Calculations on Ti$_{4}$CuAl$_{5}$ (#187) with DFT-PBEsol (remark: without LO-TO splitting) yield a highest zone-center phonon frequency of 341 cm-1.
Calculations on AlP (#136) with hybrid DFT (HSE06) yield a lowest optical phonon at the zone centre (negative if imaginary) of 53.64 cm⁻¹.
With DFT (r2SCAN), we obtain for LaIr (#194) a resistivity from phonons at 300 K (in the basal plane) of 20.99 μΩ cm, a resistivity from phonons at 300 K (along c) of 19.90 μΩ cm, an electron-phonon coupling constant λ of 0.181 and an electrons' mean free path at 300 K of 14.56 nm.
Calculations on V$_{3}$Mo$_{5}$ (#123) (under biaxial strain of -1.5% in the (001) plane, other dimensions fixed) with hybrid DFT (HSE06) yield a calculated band gap of 0.0 eV.
With DFT-PBEsol, we obtain for Li$_{7}$O$_{2}$Cl$_{3}$ (#139) (at 3 gigapascals) (remark: without LO-TO splitting) a highest zone-center phonon frequency of 646 cm-1.
Calculations on TiIrPt$_{2}$ (#123) with r2SCAN+SOC yield a density of states within about 0.2 eV of the Fermi level of 0.570 states/eV per atom.
With HSEsol, we obtain for Hg2CuTi-type Ti$_{2}$CoGa (remark: doubtful) a net magnetic moment of 0.5 μB/atom.
Calculations on Ga$_{2}$AlIn$_{4}$P$_{7}$ (#44) with DFT-PBEsol (remark: doubtful) yield a static dielectric constant of 13.
With RPA@r2SCAN, we obtain for NbWO4 (Pm) (remark: doubtful: the cell and its end members may not have kept one structure) an energy of mixing from NbO2 and WO2 in the R3m structure of 12.00 meV/atom.
With r2SCAN+SOC, we obtain for TaVN$_{2}$ (#174) a density of states within about 0.4 eV of the Fermi level of 0.258 states/eV per atom.
Calculations on Li$_{5}$NBr$_{2}$ (#71) with hybrid DFT (HSE06) yield a calculated smallest direct gap of 3.434 eV.
With DFT-PBEsol, we obtain for orthorhombic CsPbBr$_{3}$ (#62) (remark: without LO-TO splitting) a highest zone-center phonon frequency of 145 cm-1.
With DFT-PBEsol, we obtain for Ta$_{3}$TiV$_{2}$C$_{6}$ (#156) a formation energy of -0.7 eV/atom.
With DFT-PBEsol, we obtain for Ta$_{3}$TiN$_{2}$ (#156) a calculated band gap of 0.0 eV.
Calculations on AlB2-type MnB$_{2}$ with vdW-DF yield a density of states within about 0.4 eV of the Fermi level of 0.251 states/eV per atom and a largest spin moment on one atom of 2.507 μB. In experiments on it, the ordered moment is 2.6 μB (powder, for Mn, neutron diffraction).
With DFT-PBEsol, we obtain for BaCuGe2 (R-3m) a bulk modulus of 62 GPa.